Calculated properties

[PBE0@PBE] ordered Hf₀.₂₅Zr₀.₇₅O₂ in P4̄m2, biaxially strained by +2.25% in the (100) plane: calculated band gap = 6.82 eV
[DFT (PBEsol)] Nb1 S8 Ti1 V2 in Pm (remark: doubtful: the result may have an error that comes from the set-up or the analysis): mean distance from the S site to its first shell of neighbours = 2.346 Å
[optB88-vdW] Mo1 S1 Ta1 Te3 in P3m1, uniaxial ε_[11̄00] = -3.6%, ε⊥ = 0: calculated band gap = 0.00 eV
[rev-vdW-DF2] h-BN in P63/mmc, at 4.5 GPa (remark: doubtful): hole mass (harmonic mean over directions) = 0.866 m_e
[PET-OMat-S (machine-learned potential)] L10 PtZn: volume = 14.6 Å³/atom; vs experimental value: volume 14.40 Å³/atom (diffraction)
[PBE0@PBE] ordered PbS₀.₅Se₀.₂₅Te₀.₂₅ in Pmm2, at a pressure of 2 GPa: calculated band gap = 0.99 eV
[rigid-ion Morse (force field)] Ba2 O6 Sn1 Zr1 in P4/mmm, biaxially strained by +1.2% in the (110) plane: volume = 14.7 Å³/atom
[PET-OMat-S (machine-learned potential)] Al1 Mn1 Ru1 Ta1 in F4̄3m, biaxially strained by -1% in the (001) plane: volume = 14.1 Å³/atom
[DFT (PBEsol)] GeSi4C4Sn in P3m1, -1% biaxial strain in the (10-10) plane: volume = 13.0 Å³/atom
[DFT (LDA)] Al2 Mn2 Pb1 Sn1 in P4mm, constrained to the Mn₂Al₂PbGe lattice: density of states within about 0.2 eV of the Fermi level = 0.733 states/eV per atom, spin polarisation near the Fermi level = -64.29 %, largest spin moment on one atom = 1.484 μB
[DFT (LDA)] ordered MoS₀.₂₅Se₀.₂₅Te₁.₅ in P3m1, biaxially strained by +1.6% in the (0001) plane: calculated band gap = 0.00 eV
[DFT (PBEsol)] Co1 Ge1 Si1 Zr1 in Pm: mean distance from the Co site to its 6 nearest neighbours = 2.387 Å
[MS2] ordered In₀.₅Al₀.₅P in P3m1: mean electron effective mass = 0.36 m_e
[PBEsol+D3] Mg1 Se2 Sr1 in R3̄m: lowest optical phonon at the zone centre (negative if imaginary) = 121.8 cm⁻¹
[DFT (PBEsol)] Ga1 In1 O4 Zn1 in R3m, +1.5% uniaxial deformation along [0001]: calculated band gap = 1.09 eV; vs experimental value: unstrained Ga1 In1 O4 Zn1 (R-3m): band gap 3.5 eV (single crystal)
[DFT (PBE)] Cu1 Fe1 Mn1 O4 in Imma: density = 5.497 g/cm³, mean distance to the nearest neighbour = 1.944 Å, lattice constant a = 5.690 Å, lattice constant b = 5.800 Å, lattice constant c = 8.726 Å, mean distance from the Cu site to its 4 nearest neighbours = 1.989 Å